Simulation summary

We ran PBEsol on FeN3V2 (P-6m2) and found that its magnetic moment is 0.00 μ_B/atom.
We ran PET-OMat, harmonic, on a structure that the potential relaxed and DFT didn't on BaCuFeO3 (P4/nmm) and found that its wavenumber of the lowest-lying q = 0 optical phonon computed with an ML potential (negative for an unstable mode) is 58 cm⁻¹, its maximum phonon frequency at Γ from a machine-learned interatomic potential (no NAC) is 629 cm⁻¹, its minimum phonon frequency over cell-doubling q-points with a machine-learned interatomic potential (negative values denote imaginary frequencies) is 34 cm⁻¹, its frequency of the most unstable phonon mode with a machine-learned interatomic potential (negative, or 0 if all modes are stable) is 0 cm⁻¹, its phonon ω_max (MLIP) is 640 cm⁻¹ and its MLIP-predicted mean phonon wavenumber is 267 cm⁻¹.
We ran r2SCAN on the (110) facet of titanium(IV) oxide (I-42d) (remark: perhaps lowered by a distortion) and found that its surface energy γ is 1.02 J/m². In experiments on TiO2 (rutile, P42/mnm), the mean surface energy is 2.2 J/m² (anhydrous surface).
We ran r2SCAN on BN2P (Pmn21) and found that its ρ is 3.15 g/cc, its signed distance to the hull of all other phases (positive above) is 214 meV/atom and its cohesion energy is 5.43 eV/atom.
We ran r²SCAN+rVV10 on FeGeS2 (Pnma) and found that its E_f is -0.34 eV/atom.
We ran a learned potential (on structures that it relaxed and DFT didn't) on Sc2CHF (P3m1) (ion: H, by: vacancy, directions: 1) and found that its MLIP migration energy for vacancy-mediated H diffusion along the most favorable pathway is 1.02 eV.
When N2P2Th3 (R-3m) is calculated with r2SCAN, the ρ is 8.61 g/cc, the signed distance to the hull of all other phases (positive above) is -83 meV/atom and the cohesion energy is 6.74 eV/atom.
When corundum-type Mg4Ta2O9 (P-3c1) is calculated with r2SCAN, the V/N is 10.8 A^3/atom. Experimentally, Mg4Ta2O9 (P-3c1) has a volume of 10.82 Å³/atom (diffraction).